| Formula | Symmetry | System | Theory | Remark | Result | experimental value |
|---|---|---|---|---|---|---|
| Hf2ZrTiO8 | P-4m2 | +2.4% biaxial strain in the (001) plane | PET-OMAD-S (machine-learned potential) | - | strain energy 12.93 meV atom⁻¹; average in-plane stress (tensile positive) 6.472 GPa | - |
| K₂TiWO₆ | P4/mmm | - | GGA-PBEsol | - | formation enthalpy -2.44 eV per atom | - |
| CdFeBr₄ | - | 2D sheet | GGA-PBE | - | DOS(E_F) 0.759 states/eV per atom; spin polarization P close to the Fermi level -100 %; maximum spin magnetic moment on a single atom 3.464 Bohr magnetons | - |
| NbPt3S6Se2 | P2/m | - | GGA-PBE | doubtful: it includes the strain energy of another functional's geometry | formation enthalpy -0.43 eV per atom | - |
| hexagonal diamond tin | P6₃/mmc | - | GFN1-xTB (tight binding) | - | volume per atom 34.5 Å3/atom | Sn (I41/amd): volume = 27.06 Å³/atom (298 K, diffraction) |
| ordered Zr₀.₂₅Ti₀.₇₅O₂ | Cm | -3% biaxial strain in (100), no Poisson relaxation | GFN1-xTB (tight binding) | doubtful | electron effective mass m* 2.68 m_0 | - |
| manganese pyrophosphate (Mn₂P₂O₇) | C2/m | initial symmetry C2/m | MACE-MPA-0 (machine-learned potential) | - | volume per atom 12.0 Å3/atom | volume = 11.45 Å³/atom (diffraction) |
| tin monoxide (SnO) | - | 2D sheet, ε_biax = +2% in plane | SevenNet-0 (machine-learned potential) | without LO-TO splitting | highest phonon wavenumber at q = 0 (without LO–TO splitting) 394 cm⁻¹ | - |